DFT results

trigonal W3ReFe8 (space group No. 156) was studied in SevenNet-0 (machine-learned potential), where its lowest zone-centre optic mode frequency (negative when imaginary) equals 33.92 cm-1.
Within PBE+U, filled skutterudite EuFe4Sb12 is found to have a maximum site-projected spin moment of 6.760 μB.
Within HSE06@PBE, tetragonal SiO2 (space group No. 139) (-1% uniaxial strain along [100]) is found to have a calculated bandgap of 7.19 eV. As measured, unstrained SiO2 (quartz, P3121) has a band gap of 9.0 eV (approximate).
A two-dimensional (2D) nanosheet of W2MoS4Se2 was studied in DFT (PBEsol) (remark: doubtful), where its conduction band minimum below the vacuum level equals 4.05 eV.
monoclinic ordered Sn0.5Si0.5O2 (space group No. 3) was studied in r2SCAN meta-GGA, where its enthalpy of formation equals -2.20 eV/atom.
Within SevenNet-0+D3(BJ) (machine-learned potential), trigonal Ga4Te2SeS (space group No. 156) is found to have a Voigt–Reuss–Hill shear modulus of 11.27 GPa, an E_VRH of 29.47 GPa, an elastic stiffness constant C11 of 55.16 GPa, an elastic stiffness constant C12 of 25.57 GPa, an elastic stiffness constant C13 of 12.69 GPa and an elastic stiffness constant C33 of 31.66 GPa.
Within DFT (PBEsol), a sheet of MoO3 (+2.4% biaxial strain in its plane) is found to have a mean nearest-neighbour (NN) spacing of 1.765 Å, a thickness excluding van der Waals radii of 6.119 Å, a shortest Mo–X distance (X in the first shell) of 1.673 Å and a longest Mo bond length in the first coordination shell of 2.212 Å.
CsCa2Nb3O10 (space group P4/mmm) was studied in MACE-MPA-0 (machine-learned potential), where its volume per atom equals 15.3 Å³ per atom.
ScBiO3 (space group R3c) was studied in GW (G0W0@PBE), where its calculated smallest valence-to-conduction band gap at the same k-point equals 4.150 eV.
L10 PdZn (space group P4/mmm) was studied in DFT-LDA, where its volume per atom equals 13.3 Å³ per atom. In the lab, it shows a volume of 14.06 Å³/atom (diffraction).
InAu2Sb3 (space group P3m1) was studied in DFT (PBE), where its enthalpy of formation equals 0.07 eV/atom.
trigonal Pt6GeSi2 (space group No. 157) was studied in PET-MAD-S 1.6 (machine-learned potential), where its volume per atom equals 15.2 Å³ per atom.
Ge2Bi2Te5 (space group Cm) was studied in RPBE, where its calculated bandgap equals 0.21 eV.
CdBeSSe (space group P3m1) was studied in vdW-DF-cx (remark: doubtful), where its elastic stiffness constant C44 equals 20.68 GPa, its Poisson's ratio (Voigt–Reuss–Hill average) equals 0.199, its v_L (polycrystal) equals 3.011 km s⁻¹, its shear sound speed (polycrystalline) equals 1.847 km s⁻¹ and its θ_D^el equals 221.5 K.
Within DFT (PBE), trigonal Ga2NP (space group No. 156) (-1.5% biaxial strain in the (0001) plane) is found to have a volume per atom of 15.8 Å³ per atom.
hexagonal CsTiBr3 (space group No. 194) (+1% biaxial strain in the (0001) plane) was studied in DFT (PBEsol), where its ε_⊥ (normal to the (0001) plane) equals -0.452 %.
Within MACE-MPA-0 (machine-learned potential), tetragonal SrPbHf2O6 (space group No. 123) is found to have a Voigt–Reuss–Hill shear modulus of 90.25 GPa, an E_VRH of 229.7 GPa, an elastic stiffness constant C11 of 324.8 GPa, an elastic stiffness constant C12 of 92.87 GPa, an elastic stiffness constant C13 of 89.63 GPa and an elastic stiffness constant C33 of 320.0 GPa.
tetragonal ordered Zr0.5Ti0.5O2 (space group No. 115) was studied in DFT (PBE), where its volume per atom equals 10.9 Å³ per atom.
Within HSE06@PBE, defect chalcopyrite ZnGa2Te4 (space group I-4) is found to have a calculated bandgap of 1.67 eV. Experimentally, ZnGa2Te4 (I-4) has a band gap of 1.35 eV (defect chalcopyrite, 298 K, structure assignment uncertain).
Within DFT (PBEsol), B33 CuZr (+3% uniaxial strain along [001]) is found to have an electronic density of states near the Fermi level (within about 0.2 eV) of 0.996 states/eV per atom, a Fermi-surface average of v_F of 2.290 10⁵ m/s, a total energy per atom referenced to zero strain of 6.317 meV atom⁻¹ and a stress along the uniaxial loading direction (positive for tension) of 4.055 GPa.
rhombohedral NaZn2BO3F2 (space group No. 155) (at 5 GPa) was studied in TPSS, where its calculated bandgap equals 3.25 eV.
Within DFT (PBE), orthorhombic LiCuSi2 (space group No. 63) is found to have an electronic density of states near the Fermi level (within about 0.2 eV) of 0.208 states/eV per atom.
K6ZnTe4 (space group P63mc) was studied in PET-OMat-S (machine-learned potential), where its Voigt–Reuss–Hill shear modulus equals 7.04 GPa, its E_VRH equals 18.30 GPa, its elastic stiffness constant C11 equals 27.37 GPa, its elastic stiffness constant C12 equals 11.65 GPa, its elastic stiffness constant C13 equals 10.94 GPa and its elastic stiffness constant C33 equals 18.59 GPa.
orthorhombic TaW6 (space group No. 69) (+2% biaxial strain in the (010) plane, other dimensions held) was studied in DFT (PBE), where its electronic density of states near the Fermi level (within about 0.2 eV) equals 0.401 states/eV per atom, its total energy per atom referenced to zero strain equals 24.07 meV atom⁻¹ and its average in-plane stress (tensile positive) equals 11.97 GPa.
Within DFT (PBEsol), trigonal ordered GaAs0.875P0.125 (space group No. 156) (-1.6% biaxial strain in the (0001) plane) is found to have a lowest zone-centre optic mode frequency (negative when imaginary) of 30.19 cm-1.
trigonal TaNb2N3 (space group No. 164) was studied in DFT (PBEsol), where its calculated bandgap equals 0.00 eV.
rhombohedral ordered In0.8Ga0.2As (space group No. 160) was studied in PET-MAD-S 1.6 (machine-learned potential), where its elastic stiffness constant C44 equals 23.48 GPa.
monoclinic Si7Ge4Sn3 (space group No. 8) was studied in PET-OMat-S (machine-learned potential), where its bulk modulus equals 62 GPa.
rhombohedral ordered HgSe0.5Te0.5 (space group No. 166) was studied in PET-OMat-S (machine-learned potential), where its volume per atom equals 26.8 Å³ per atom.
rhombohedral Ni3Fe (space group No. 166) (+1.5% biaxial strain in the (0001) plane) was studied in DFT (PBE), where its magnetic moment equals 1.10 μB per atom. As measured, unstrained Ni3Fe (Pm-3m) has a saturation moment per atom of 1.183 μB (magnetic induction).
Ag2S (space group Pn-3m) was studied in WC, where its m_e* equals 0.34 m_0. When Ag2S (P21/c) is measured, the electron mass is 0.2 m_e (300 K).
trigonal NbMoCN (space group No. 156) was studied in AM05, where its electronic density of states near the Fermi level (within about 0.2 eV) equals 0.292 states/eV per atom.